DFT results

formula & symmetry & case & theory & result & observed \\
\hline
chalcopyrite cadmium silicon diarsenide & - & start: r²SCAN & G₀W₀@r²SCAN & G0W0-corrected r2SCAN minimum direct band gap 1.57 eV; offset of the smallest direct gap above the band gap in G0W0 starting from r2SCAN 0.00 eV & band gap = 1.55 eV (chalcopyrite, at Γ) \\
Ag2InGaTe4 & I-4 & - & r²SCAN's bands fitted to HSE06's (with spin-orbit coupling) & input bandgap (HSE06+SOC) 0.88 eV & - \\
CuBe2GaSe4 & I-42m & - & r2SCAN meta-GGA & volume per atom 19 A^3/atom & - \\
MoOF3 & P21/c & - & HSE06 hybrid DFT & calculated band gap 3.3 eV & - \\
Cu3Ga3SiSe8 & P-4 & - & r2SCAN meta-GGA & κ_L along the highest-κ direction at 300 K (r2SCAN, BTE) 6.23 W m-1 K-1 & - \\
Sr4Al6O12Se & I-43m & - & r2SCAN meta-GGA & volume per atom 18 A^3/atom & - \\
GdAsTe & Pnma & - & r2SCAN meta-GGA & ΔH_f -1.4 eV per atom & - \\
awaruite (FeNi3) & - & transition: Curie & r²SCAN linear response, Monte Carlo & Curie temperature from linear response 1484 K & Curie temperature = 863 K (Cu3Au type (L1_2), ordered, rapid heating) \\
Ca4InO5 & I4/m & - & DFT (PBEsol) & volumetric mass density 4.27 g cm⁻³; energy relative to competing phases 98 meV per atom; density of states at the Fermi level 0.09 per eV per atom & - \\
cubic Na3SbSe4 & I-43m & - & HSEsol & volume per atom 26 A^3/atom & volume = 26.38 Å³/atom (diffraction) \\
orthorhombic scandium tungstate & - & - & r²SCANh & ε_s 7 & - \\
SrBi4S7 & Cm & - & r²SCAN+rVV10 & ΔH_f -0.8 eV per atom & - \\
klockmannite cupric selenide & P63/mmc & - & r2SCAN meta-GGA & net magnetic moment μ 0.0 Bohr magnetons per atom & - \\
Y3CoO6 & Cmc21 & - & r²SCAN+U & K_0 142 GPa & - \\
Ti5ON4 & Immm & (011) surface & r2SCAN meta-GGA & surface energy γ 1.6 J/m² & - \\
NaAlSe2 & I4/mcm & temperature: 300 & Boltzmann equation in the hybrid HSE06 & mean frequency-normalised phonon linewidth at 300 K from HSE06 Boltzmann transport 12.00 % & - \\
MgCd2O3 & Cmc21 & - & r²SCAN's bands fitted to HSE06's (with spin-orbit coupling) & input bandgap (HSE06+SOC) 2.25 eV & - \\
Li4Ag4Cd3 & Immm & - & r²SCAN, with independent particles & k (film, λ = 193 nm) 1.27; Re(ñ) of the film at 193 nm 0.73 & - \\
BiSiTe3 & P-31m & - & HSE06 hybrid DFT & calculated direct band gap 1.26 eV & BiSiTe3 (R-3): band gap = 0.25 eV (infrared absorption edge) \\
potassium monogermanide (KGe) & I41/acd & - & perturbation theory (r²SCAN) & ε_∞ (AMSET input) 6.8 & - \\
rock-salt lutetium monotelluride & Fm-3m & - & r2SCAN meta-GGA & shear elastic modulus 21 GPa; modulus of elasticity 59 GPa & - \\
Nb8Tc & I4/mmm & (210) face & r2SCAN meta-GGA & surface energy γ 2.6 J/m² & - \\
Tm2CdPb3 & Cmmm & (111) face & r2SCAN meta-GGA & work function Φ 3.8 eV & - \\
CdGaSbTe & R3m & - & AMSET without the carriers' screening of phonons (r²SCAN's bands fitted to HSE06's, with spin-orbit coupling) & POP share of the total electron scattering rate at 300 K (pure crystal) 93 %; AMSET peak σS² along the most favourable axis divided by σS² along the least favourable axis at equal n-type doping and 300 K 2.3; (S²σ)_max along the best-performing axis (n-type, T = 300 K, AMSET) 9.0 μW/(cm K²); σ (AMSET, n_e = 10¹⁹ cm⁻³, T = 300 K) 1749 S/cm; AMSET carrier mobility at an n-type doping level of 10¹⁹ cm⁻³ and T = 300 K 1091 cm²/Vs & - \\